Simulation summary

Task: estimate the DFT (PBEsol) result for cubic perovskite PbSnO3.
Answer: lowest Γ-point phonon frequency excluding acoustic modes (imaginary reported as negative) -114.5 cm^-1, average electronic part of the relative permittivity 6.260, orientationally averaged refractive index in the long-wavelength limit 2.502 and signed birefringence (n_ε − n_ω) 0.000

Q: What does DFT (PBEsol) give for BiOBr (Pnma, orthorhombic) (+2.25% biaxial strain in (001), no Poisson relaxation)?
A: The lowest Γ-point phonon frequency excluding acoustic modes (imaginary reported as negative) is 31.83 cm^-1, the average electronic part of the relative permittivity is 6.476 and the orientationally averaged refractive index in the long-wavelength limit is 2.545.
As measured, BiOBr (layered BiOBr, P4/nmm) has a refractive index of 2.2 (nanostructure, at 1550 nm, in the basal plane, spectral ellipsometry).

Q: What does DFT (PBEsol) give for Mg2Pd3O8 (P63mc, hexagonal) (with the lattice vectors of Mg2Ni3O8)?
A: The lowest Γ-point phonon frequency excluding acoustic modes (imaginary reported as negative) is 83.72 cm^-1.

Task: estimate the MACE-MPA-0 (machine-learned potential) result for Sn5Ge7 (C2).
Answer: lowest Γ-point phonon frequency excluding acoustic modes (imaginary reported as negative) 20.96 cm^-1

Q: What does SevenNet-l3i5 (machine-learned potential) give for ordered In0.2Ga0.8As (I-4m2, tetragonal)?
A: The lowest Γ-point phonon frequency excluding acoustic modes (imaginary reported as negative) is 49.57 cm^-1.

Q: What does EAM (force field) give for Fe7Ni (C2/m)?
A: The lowest Γ-point phonon frequency excluding acoustic modes (imaginary reported as negative) is 63.15 cm^-1.

Q: What does DFT (r2SCAN) give for 3C-SiC (F-43m, cubic) (uniaxial strain ∥ [001]: +1%)?
A: The lowest Γ-point phonon frequency excluding acoustic modes (imaginary reported as negative) is 792.8 cm^-1.

Q: What does BLYP give for an atomically thin sheet of BiTeI (-1% equibiaxial in-plane strain)?
A: The lowest Γ-point phonon frequency excluding acoustic modes (imaginary reported as negative) is 57.01 cm^-1.

Task: estimate the MACE-MPA-0 (machine-learned potential) result for ordered Sn0.5Ge0.5 (P63mc, hexagonal).
Answer: lowest Γ-point phonon frequency excluding acoustic modes (imaginary reported as negative) 48.47 cm^-1

Q: What does PET-OMAD-S (machine-learned potential) give for Ta2NbBiO10 (Pm)?
A: The lowest Γ-point phonon frequency excluding acoustic modes (imaginary reported as negative) is -41.78 cm^-1.

Q: What does DFT (PBE) give for ordered CsI0.5Br0.5 (Fm-3m, cubic) ((001)-plane biaxial strain: +0.8%)?
A: The lowest Γ-point phonon frequency excluding acoustic modes (imaginary reported as negative) is 42.70 cm^-1.

Q: What does PBE+D3(BJ) give for BiSbSe3 (R3m, rhombohedral)?
A: The lowest Γ-point phonon frequency excluding acoustic modes (imaginary reported as negative) is 48.89 cm^-1.

Q: What does DFT (PBE) give for La7Co3 (P63mc)?
A: The lowest Γ-point phonon frequency excluding acoustic modes (imaginary reported as negative) is 24.47 cm^-1.

Q: What does DFT (PBEsol) give for L12-ordered Cu3Ag (+2% biaxial strain in (001), no Poisson relaxation)?
A: The lowest Γ-point phonon frequency excluding acoustic modes (imaginary reported as negative) is 116.0 cm^-1.

Task: estimate the rVV10 result for 2H-MoTe2 (P63/mmc) (+3.6% uniaxial strain along [1-100], other dimensions held).
Answer: lowest Γ-point phonon frequency excluding acoustic modes (imaginary reported as negative) 20.27 cm^-1

Task: estimate the SevenNet-l3i5 (machine-learned potential) result for BaCaPb2O6 (P4/mmm, tetragonal).
Answer: lowest Γ-point phonon frequency excluding acoustic modes (imaginary reported as negative) -183.8 cm^-1

Q: What does PET-OMat-S (machine-learned potential) give for CaSi2 (P-3m1, trigonal) (with the lattice vectors of BaSi2)?
A: The lowest Γ-point phonon frequency excluding acoustic modes (imaginary reported as negative) is 124.7 cm^-1.

Task: estimate the MACE-MPA-0 (machine-learned potential) result for PbMg5S2Se4 (Cm, monoclinic).
Answer: lowest Γ-point phonon frequency excluding acoustic modes (imaginary reported as negative) 17.14 cm^-1

Task: estimate the DFT (PBEsol) result for cubic BAs (F-43m, cubic) (shear strain of +1.12% between the [001] and [110] directions).
Answer: lowest Γ-point phonon frequency excluding acoustic modes (imaginary reported as negative) 686.5 cm^-1, average electronic part of the relative permittivity 9.879 and orientationally averaged refractive index in the long-wavelength limit 3.143
Experimentally, unstrained BAs (F-43m) has a refractive index of 3.04 (at 908 nm, Fabry-Perot interference).

Task: estimate the DFT (PBE) result for YCuNi4 (Cmmm).
Answer: lowest Γ-point phonon frequency excluding acoustic modes (imaginary reported as negative) 88.84 cm^-1

Task: estimate the PET-OMat-S (machine-learned potential) result for CuHfTiP3 (Pmm2, orthorhombic).
Answer: lowest Γ-point phonon frequency excluding acoustic modes (imaginary reported as negative) 63.51 cm^-1

Task: estimate the DFT (PBE) result for hexagonal close-packed Al.
Answer: lowest Γ-point phonon frequency excluding acoustic modes (imaginary reported as negative) 134.6 cm^-1

Task: estimate the MACE-MPA-0 (machine-learned potential) result for MoNbN2 (I41/amd, tetragonal).
Answer: lowest Γ-point phonon frequency excluding acoustic modes (imaginary reported as negative) -212.3 cm^-1

Q: What does DFT (PBEsol) give for Cd2ZnTe3 (Imm2) (+1.5% uniaxial strain along [001], other dimensions held)?
A: The lowest Γ-point phonon frequency excluding acoustic modes (imaginary reported as negative) is 37.16 cm^-1.